First-principles data

According to hybrid DFT (HSE06), anatase titanium(IV) oxide (I41/amd, no. 141) (under uniaxial strain of -2% in the [001] direction) has a computed minimum direct band gap of 3.938 eV. As measured, unstrained TiO2 (anatase, I41/amd) has a smallest direct gap of 3.98 eV (experiment quoted from earlier work).

According to PET-OMat-S (machine-learned potential), Al2 Cu2 Pt1 (R3m, no. 160) has a volume of 14.0 Å³/atom.

At the DFT-PBE level, zirconium disulphide (P42/nmc, no. 137) shows a computed minimum direct band gap of 0.869 eV.

According to B3LYP, ordered Sn0.2Si0.3Ge0.5 (I-4m2, no. 119) (under uniaxial strain of -0.8% in the [110] direction) has a computed minimum direct band gap of 1.109 eV.

At the PET-OMat-S (machine-learned potential) level, CoAs6Te2 (P-62m) shows a volume of 21.7 Å³/atom.

According to DFT (r2SCAN), w-boron nitride ((0001) in-plane biaxial strain of +2%) has a strain-induced change in total energy of 15.44 meV per atom and a mean in-plane normal stress in the tension-positive convention of 20.07 GPa.

At the DFT-PBE level, Ge1 O6 Si2 (C222, no. 21) ((001) in-plane biaxial strain of -0.5%) shows a volume of 14.8 Å³/atom.

According to DFT (r2SCAN), ordered Sn0.125Si0.875C (P3m1, no. 156) ((0001) in-plane biaxial strain of +0.8%) has a length of lattice vector a of 3.162 Å, a c-axis lattice parameter of 20.61 Å, a theoretical density of 3.827 g cm⁻³, an average nearest-neighbor distance ⟨dNN⟩ of 1.898 Å, a shortest bond length from C to its first coordination sphere of 1.848 Å and a distance from C to its farthest first-shell neighbor of 2.047 Å.

According to DFT-PBE, BaSnO2 (P4mm) has a volume of 19.4 Å³/atom.

According to DFT (r2SCAN), Au1 Cu2 Sn3 (Cm, no. 8) ((001) in-plane biaxial strain of +1.5%) has a volume of 20.4 Å³/atom.

At the DFT (LDA) level, Ca1 Cd1 F4 (P4/mmm, no. 123) ((100) in-plane biaxial strain of +0.8%) shows a volume of 12.9 Å³/atom.

According to CHGNet 0.3.0+D3(BJ) (machine-learned potential), BPS4 (I222) (+3.6% biaxial strain in the (001) plane) (remark: doubtful: it relaxed to a cell whose proportions differ from the given one's by over 8%; without LO-TO splitting) has a top zone-centre optical mode of 546 1/cm.

According to PET-OMat-S (machine-learned potential), Ge2 Pb1 Te3 (Immm, no. 71) (remark: without LO-TO splitting) has a top zone-centre optical mode of 126 1/cm.

According to DFT (r2SCAN), B2 ZrRu (Pm-3m) has a near-Fermi-level density of states (DOS, window half-width ≈ 0.2 eV) of 0.260 states/eV per atom.

According to DFT (LDA), Al1 As1 Ga2 N4 (P-42m, no. 111) (remark: doubtful: it includes the strain energy of another functional's geometry) has a ΔHf of -0.50 eV per atom.

At the DFT (LDA) level, In1 Pb1 S1 (R-3m, no. 166) (3 GPa) shows a near-Fermi-level density of states (DOS, window half-width ≈ 0.2 eV) of 0.523 states/eV per atom.

According to DFT (LDA), C1 Fe6 Sn2 Zr3 (P-3m1, no. 164) (remark: doubtful: it includes the strain energy of another functional's geometry) has a ΔHf of 0.02 eV per atom.

According to DFT-PBEsol, an ultrathin sheet of S4 Se2 W3 (biaxial in-plane strain ε = +3%) has a computed minimum direct band gap of 1.485 eV.

According to PET-OMAD-S (machine-learned potential), Si1 Sn1 W1 (Cm, no. 8) (remark: without LO-TO splitting) has a top zone-centre optical mode of 383 1/cm.

At the DFT-PBEsol level, Sr2ZrTiO6 (P4/mmm) shows a theoretical density of 5.245 g cm⁻³, an average nearest-neighbor distance ⟨dNN⟩ of 2.131 Å, a length of lattice vector a of 4.031 Å, a c-axis lattice parameter of 7.994 Å and a mean bond length between the Sr site and its 12 nearest neighbours of 2.843 Å.

According to DFT-PBE, double perovskite La2CrFeO6 (R-3) (-3% uniaxial strain along [0001]) (remark: not the ground state) has a net magnetization of 0.75 μB/atom.

At the DFT-PBE level, C1 Si3 (R3m, no. 160) shows a volume of 14.8 Å³/atom.

According to WC, CaCu5-type GdCo5 has a net magnetization of 2.34 μB/atom. When it is measured, the saturation moment per atom is 0.267 μB (CaCu5 type).

At the PET-OMAD-S (machine-learned potential) level, C4 Ta1 V3 (Cmmm, no. 65) shows an isotropic shear modulus μ (Hill approximation) of 173.1 GPa and a VRH Young's modulus of 432.2 GPa.